[DFT (LDA)] zinc-blende CdTe in F-43m, at 2 GPa: volume = 31.3 Å³ per atom [measured: CdTe (F-43m) at ambient pressure: volume = 34.01 Å³/atom (diffraction)]
[PET-OMAD-S (machine-learned potential)] rhombohedral Pt-Pd compound Pt4Pd in R-3m, rhombohedral: shear modulus (Hill average) = 45.01 GPa, Young's modulus (Hill average) = 127.5 GPa, elastic constant C11 = 337.7 GPa, elastic constant C12 = 219.8 GPa, elastic constant C13 = 209.3 GPa, elastic constant C33 = 337.6 GPa
[DFT-PBEsol] orthorhombic Ti-Ta-W compound TiTaW4 in Cmmm, orthorhombic: density of states within about 0.2 eV of the Fermi level = 0.656 states/eV per atom, shear modulus (Hill average) = 104.8 GPa, Young's modulus (Hill average) = 276.8 GPa, Drude plasma energy (mean over directions) = 6.250 eV, resistivity times mean free path, ρλ (mean over directions) = 8.374 10⁻¹⁶ Ω m², Poisson's ratio (Hill average) = 0.321
[PET-OMAD-S (machine-learned potential)] orthorhombic Ti-Mo-Pt-Al compound TiMoPt2Al4 in Pmmm, orthorhombic: volume = 14.7 Å³ per atom
[HISS] cubic Ti-Mn-Rh-Pb compound TiMnRhPb in F-43m, cubic: volume = 15.2 Å³ per atom
[r2SCAN+SOC] tetragonal Ta-In compound TaIn3 in I4/mmm, tetragonal: calculated band gap = 0.00 eV
[r2SCAN+D3(BJ)-ATM] trigonal RbPdO6Br in P312, trigonal: volume = 15.3 Å³ per atom
[DFT-PBEsol] tetragonal Sr-Co-Sn compound SrCo2Sn2 in I4/mmm, tetragonal: lowest optical phonon at the zone centre (negative if imaginary) = 82.45 cm⁻¹
[hybrid DFT (HSE06)] rhombohedral vanadium zinc carbide (V2Zn2C) in R-3m, rhombohedral: lowest optical phonon at the zone centre (negative if imaginary) = 80.69 cm⁻¹
[B1WC] hexagonal CaCdAsH in P63mc, hexagonal: calculated band gap = 1.90 eV
[hybrid DFT (HSE06)] monoclinic ordered Mg0.25Hg0.25Zn0.5Te0.75Se0.25 in Cm, monoclinic: volume = 30.0 Å³ per atom
[hybrid DFT (HSE06)] cubic ordered Hg0.25Zn0.75Se in P-43m, cubic: formation energy = -0.72 eV per atom
[rVV10] trigonal Sn3SeS5 in P3m1, trigonal, -0.75% biaxial strain in the (0001) plane (remark: without LO-TO splitting): highest zone-center phonon frequency = 329 cm⁻¹
[DFT (r2SCAN)] orthorhombic Hf-Rh compound HfRh in Cmcm, orthorhombic: density = 13.33 g/cm³, mean distance to the nearest neighbour = 2.660 Å, lattice constant a = 3.143 Å, lattice constant b = 10.01 Å, lattice constant c = 4.460 Å, mean distance from the Rh site to its 9 nearest neighbours = 2.799 Å
[revPBE0] hexagonal ordered W0.5Mo0.5S2 in P-6m2, hexagonal, -2% uniaxial strain along [11-20]: calculated band gap = 2.14 eV [measured: unstrained W0.5Mo0.5S2 (alloy, P63/mmc): band gap = 1.4 eV (photoluminescence at ambient conditions)]
[SOGGA] Ca2HgP2 in I4/mmm: formation energy = -0.75 eV per atom